First-principles data

## Pb2WO5 in C2/m
G0W0 with spin-orbit coupling results
calculated E_gap: 4.61 eV
expt.: band gap 3.9 eV (powder, UV/Vis reflectance absorption edge)

## Ba2Cu2ZrS5 in No. 12
hybrid DFT (HSE06) results
calculated E_gap: 0.96 eV

## TiRhCu2 in No. 139
r²SCAN+rVV10 results
calculated E_gap: 0.00 eV

## Sr3Cu2Sc2O5S2 in I4/mmm
TASK results
calculated E_gap: 3.12 eV
expt.: band gap 3.3 eV (polycrystal, 295 K, diffuse reflectance)

## orthorhombic germanium selenide
DD-r²SCANH with spin-orbit coupling results
calculated E_gap: 1.37 eV
expt.: band gap 1.2 eV (optical)

## NiPdPtGe in No. 69
DFT (r2SCAN) results
calculated E_gap: 0.00 eV

## Ru2VIn in P4/mmm
hybrid DFT (HSE06) results
calculated E_gap: 0.00 eV

## CuIn2PS2 in I-4m2
DD-r²SCANH with spin-orbit coupling results
calculated E_gap: 0.86 eV

## HgP in C2/m
hybrid DFT (HSE06) results
calculated E_gap: 0.50 eV

## AgMn16Cr7O32 in P-1
hybrid DFT (HSE06) results
calculated E_gap: 2.16 eV

## CuZn2GaTe4 in No. 121
DFT (r2SCAN) results
calculated E_gap: 1.12 eV

## CaScPd2 in No. 123
DFT (r2SCAN) results
calculated E_gap: 0.00 eV

## OsAl in No. 221
DFT (r2SCAN) results
calculated E_gap: 0.00 eV
expt.: band gap 0 eV (a metal, no gap)

## ordered HgBeTe1.9375S0.0625 in No. 5
HSEsol results
calculated E_gap: 1.74 eV

## Ca5Cu2N4 in P4/ncc
hybrid DFT (HSE06) results
calculated E_gap: 1.21 eV

## ordered Au2Te0.0625S0.9375 in No. 215
B3LYP results
calculated E_gap: 3.21 eV